Simulation summary

With DFT (LDA), we obtain for cubic TiO2 (Fm-3m) a hole mass (harmonic mean over directions) of 0.569 m_e. In experiments on TiO2 (anatase, I41/amd), the hole mass is 0.8 m_e (298 K).
With DFT (r2SCAN), we obtain for MgHf2O5 (Cmcm) (remark: doubtful) a hole mass (harmonic mean over directions) of 1.049 m_e.
With DFT-PBE, we obtain for W3MoSe5Te3 (Pm) (+1.8% [010]/[001] shear strain) (remark: doubtful) a hole mass (harmonic mean over directions) of 0.622 m_e.
Calculations on HfWO5 (I4mm) (at 6 GPa) with DFT-PBEsol (remark: doubtful) yield a hole mass (harmonic mean over directions) of 1.500 m_e.
Calculations on a two-dimensional (2D) nanosheet of HSnPO3 (uniaxially strained in-plane by +0.75%, normal to a shortest lattice vector) with DFT-PBEsol yield a hole mass (harmonic mean over directions) of 1.371 m_e, an energy relative to the unstrained cell of -0.110 meV/atom and a uniaxial stress, positive in tension of 0.060 N/m.
With PW91, we obtain for a two-dimensional (2D) nanosheet of SnGeSSe a hole mass (harmonic mean over directions) of 0.198 m_e.
With PBE+D2, we obtain for Mo2S3Se (P3m1) (-3% uniaxial strain along [0001]) a hole mass (harmonic mean over directions) of 0.636 m_e.
Calculations on a sheet of CdSeMoO6 (+1.5% biaxial strain in its plane) with DFT (r2SCAN) yield a hole mass (harmonic mean over directions) of 2.334 m_e, an energy relative to the unstrained cell of 2.158 meV/atom and a mean in-plane stress, positive in tension of 1.886 N/m.
With GFN1-xTB (tight binding), we obtain for 2H-WSe2 (under uniaxial strain of +2% in the [1-100] direction, other dimensions fixed) a hole mass (harmonic mean over directions) of 0.729 m_e, an energy relative to the unstrained cell of 4.089 meV/atom and a uniaxial stress, positive in tension of 3.359 GPa. As measured, WSe2 (1H monolayer, P63/mmc) has a hole mass of 0.4 m_e (monolayer, doped, scanning SET compressibility).
Calculations on K4OI2 (I4/mmm) (-2% biaxial strain in the (100) plane) with DFT-PBE (remark: doubtful: the differences between the cells may be largely numerical noise or rounding) yield a hole mass (harmonic mean over directions) of 1.658 m_e.
With DFT-PBEsol, we obtain for BaNi2As2O8 (R-3) (lattice parameters set to BaNi2P2O8 values) a hole mass (harmonic mean over directions) of 5.107 m_e and a largest spin moment on one atom of 1.507 μB. As measured, unstrained BaNi2As2O8 (R-3) has an ordered moment of 2 μB (for Ni, 4.2 K, neutron diffraction).
With DFT-PBE, we obtain for NaSi (C2/c) a hole mass (harmonic mean over directions) of 0.620 m_e.
Calculations on PbZnSSe (R3m) with GLLB-SC yield a hole mass (harmonic mean over directions) of 0.740 m_e.
Calculations on MgZn5O6 (R3) (-1% isotropic strain within the (0001) plane) with DFT-PBE yield a hole mass (harmonic mean over directions) of 0.596 m_e, an energy relative to the unstrained cell of 1.710 meV/atom and a mean in-plane stress, positive in tension of -2.095 GPa.
With DFT-PBEsol, we obtain for Ta3NbO10 (Pm) (remark: doubtful) a hole mass (harmonic mean over directions) of 2.155 m_e.
Calculations on willemite-II Si3N4 with DFT-PBEsol (remark: doubtful) yield a hole mass (harmonic mean over directions) of 1.325 m_e.
Calculations on GaAl2B2N5 (Cm) (under uniaxial strain of +2% in the [001] direction, other dimensions fixed) with DFT (LDA) (remark: doubtful) yield a hole mass (harmonic mean over directions) of 0.803 m_e.
Calculations on M'-YTaO4 (+2% biaxial strain in (010), no Poisson relaxation) with DFT-PBE (remark: doubtful) yield a hole mass (harmonic mean over directions) of 2.252 m_e.
Calculations on BaHfS3 (P63/mmc) with DFT (r2SCAN) yield a hole mass (harmonic mean over directions) of 0.980 m_e.
Calculations on Tl2SrPbI6 (C2/m) (-3% isotropic strain within the (001) plane) with DFT-PBEsol (remark: doubtful) yield a hole mass (harmonic mean over directions) of 0.499 m_e.
With GFN1-xTB (tight binding), we obtain for WMoSSe3 (Cm) a hole mass (harmonic mean over directions) of 0.936 m_e, a shear modulus (Hill average) of 34.42 GPa, a Young's modulus (Hill average) of 84.66 GPa and a Poisson's ratio (Hill average) of 0.230.
With AM05, we obtain for SnSi2O6 (C2) (at 4 GPa) a hole mass (harmonic mean over directions) of 2.843 m_e.
With PBEsol+U, we obtain for Pb2HfTiS6 (Pmm2) (remark: doubtful: it relaxed to a cell whose proportions differ from the given one's by over 8%) a hole mass (harmonic mean over directions) of 0.630 m_e.
Calculations on Hf2SnSiO8 (I-4m2) with DFT-PBEsol (remark: doubtful) yield a hole mass (harmonic mean over directions) of 3.810 m_e.
With PBE+D3(BJ), we obtain for AlB6N7 (Fmm2) (at 2 GPa) a hole mass (harmonic mean over directions) of 1.208 m_e.
Calculations on LaCuSTe (P2_1/c) (+1.5% biaxial strain in (010), no Poisson relaxation) with PBE+D3 yield a hole mass (harmonic mean over directions) of 0.339 m_e, an energy relative to the unstrained cell of 4.728 meV/atom and a mean in-plane stress, positive in tension of 2.073 GPa.
With RPBE, we obtain for Li4ZrTiSi2O10 (P4mm) (+1.2% isotropic strain within the (001) plane) a hole mass (harmonic mean over directions) of 1.587 m_e.
Calculations on Ge4SSe3 (Pm) with DFT (LDA) yield a hole mass (harmonic mean over directions) of 0.566 m_e.
With DFT-PBEsol, we obtain for Hf3Si3N8 (C2) (remark: doubtful) a hole mass (harmonic mean over directions) of 1.415 m_e.
Calculations on Na2Bi2O3Se (Imm2) with DFT-PBE yield a hole mass (harmonic mean over directions) of 1.000 m_e.
Calculations on YScAl2O6 (P2_1/c) with LAK yield a hole mass (harmonic mean over directions) of 1.292 m_e.
Calculations on cubic BaTiO3 (+2.4% isotropic strain within the (001) plane) with DFT-PBEsol (remark: doubtful) yield a hole mass (harmonic mean over directions) of 1.162 m_e.